Simulation summary

* Ti-Sn compound Ti3Sn [No. 221], -1.6% (001) biaxial strain: PET-OMat-S (machine-learned potential) energy relative to the unstrained cell 0.822 meV/atom, mean in-plane stress, positive in tension -0.739 GPa
* Cd2Zn2SSe3 [No. 38]: GGA-PBEsol bulk modulus 60 GPa
* Sn5Se3Te2 [C2/m], on the lattice of Pb5Se3Te2: HISS+SOC theoretical band gap 0.19 eV
* NaHgSbS4 [No. 82], same cell size and shape as NaHgPS4: GGA-PBEsol static dielectric constant 11.4
* MgZn2S2Te [No. 44]: r²SCAN hole mass (harmonic mean over directions) 0.590 m_e
* Cu2ZnSnS4 [P-42m], -1.2% biaxial strain in the (001) plane: PET-OMAD-S (machine-learned potential) volume 19.2 Å³ per atom; vs expt.: unstrained Cu2ZnSnS4 (I-4): volume 20.02 Å³/atom (293 K, diffraction)
* LiCa2PO [P4/mmm]: TASK theoretical band gap 1.47 eV
* Sc-Zr-Ti-Co compound Sc3Zr2TiCo6 [No. 65], -2.4% (001) biaxial strain: PET-OMat-S (machine-learned potential) (remark: without LO-TO splitting) highest zone-center phonon 270 cm⁻¹